Computed values

Task: estimate the DFT (r2SCAN) result for AgGaY$_{2}$ (Fm$\bar{3}$m) (on the lattice of MgY2Ag).
Answer: mean distance to the nearest neighbour 3.215 Å and mean distance from the Ga site to its 8 nearest neighbours 3.215 Å

Q: What does PBEsol+D3 give for Cl$_{4}$Cu$_{2}$Zn (I$\bar{4}$2m)?
A: The computed band gap is 1.34 eV.

Q: What does MACE-MPA-0 (machine-learned potential) give for AsCa$_{2}$MgP (Cmc2$_{1}$)?
A: The formation energy is -1.07 eV/atom.

Q: What does B1WC give for O$_{5}$Sc$_{2}$Sr$_{2}$ (C2/m) (at 5 GPa)?
A: The computed band gap is 4.71 eV.

Q: What does r2SCAN+rVV10 give for Cd$_{7}$S$_{3}$Te$_{4}$ (Imm2) (remark: doubtful: it includes the strain energy of another functional's geometry)?
A: The formation energy is -0.62 eV/atom.

Q: What does HSE06+BSE give for BS (Fmm2)?
A: The binding energy of the lowest direct exciton is 0.362 eV, the energy of the lowest bright exciton is 3.799 eV and the refractive index at 589 nm with excitons is 2.617.

Q: What does r2SCAN+SOC give for CaHf2Ir2 (Fmmm)?
A: The volume is 21.9 Å³/atom.

Q: What does mBEEF give for Ag2GaBS4 (I-4)?
A: The computed band gap is 2.19 eV.

Q: What does PET-OMat-S (machine-learned potential) give for Nb4C2SnS (P-6m2)?
A: The volume is 15.1 Å³/atom.

Task: estimate the r2SCAN+rVV10+SOC result for KSTl (P2$_{1}$/m).
Answer: volume 30.5 Å³/atom

Q: What does HISS+SOC give for Hg$_{8}$S$_{6}$SeTe (Pm)?
A: The electron effective mass is 0.06 m_e.

In experiments on unstrained O2Sn (P42/mnm), the volume is 11.97 Å³/atom (diffraction).
Task: estimate the rigid-ion Morse (force field) result for tetragonal rutile O$_{2}$Sn (+1.2% uniaxial strain along [001]).
Answer: volume 12.0 Å³/atom

Task: estimate the HSE06+D3(BJ) result for TiSnS3Te (P3m1).
Answer: volume 21.7 Å³/atom

Q: What does SevenNet-l3i5 (machine-learned potential) give for InY$_{2}$Zn (P4/mmm)?
A: The volume is 25.0 Å³/atom.

Task: estimate the PET-MAD-S 1.6 (machine-learned potential) result for H$_{3}$Na$_{2}$Rb (Immm).
Answer: formation energy -0.24 eV/atom

Task: estimate the DFT-PBEsol result for GeMgS$_{4}$Zn (I$\bar{4}$) (remark: without LO-TO splitting).
Answer: highest zone-center phonon 383 cm-1

In the lab, unstrained MnNiO3 (ilmenite, R-3) shows a saturation moment per atom of 0.14 μB (approximate, per formula unit).
Q: What does DFT (r2SCAN) give for ilmenite-type MnNiO$_{3}$ (-1% biaxial strain in the (0001) plane)?
A: The magnetic moment is 0.20 μB/atom.

Task: estimate the SCAN result for AlCoIrZr (F$\bar{4}$3m) (+1.2% biaxial strain in the (001) plane).
Answer: magnetic moment 0.25 μB/atom

Q: What does DFT-PBEsol give for CaHg$_{3}$La$_{2}$ (P4/mmm)?
A: The bulk modulus is 50 GPa.

Task: estimate the DFT-PBEsol result for Nb$_{2}$Ru (P$\bar{3}$m1) (at 2 GPa) (remark: without LO-TO splitting).
Answer: highest zone-center phonon 252 cm-1

Task: estimate the DFT-PBEsol result for Pb$_{4}$Se$_{5}$Sn (C2/m).
Answer: lowest optical phonon at the zone centre (negative if imaginary) 41.59 cm⁻¹

Task: estimate the DFT (r2SCAN) result for Ag$_{2}$As$_{2}$Ba (I4/mmm).
Answer: formation energy -0.59 eV/atom

Task: estimate the Stillinger-Weber (force field) result for Hg$_{3}$S$_{4}$Se$_{2}$Zn$_{3}$ (P3m1).
Answer: volume 23.4 Å³/atom

Task: estimate the DFT-PBEsol result for AgO$_{3}$Se (P2$_{1}$/m) (on the lattice of AgTeO3).
Answer: computed smallest direct gap 0.553 eV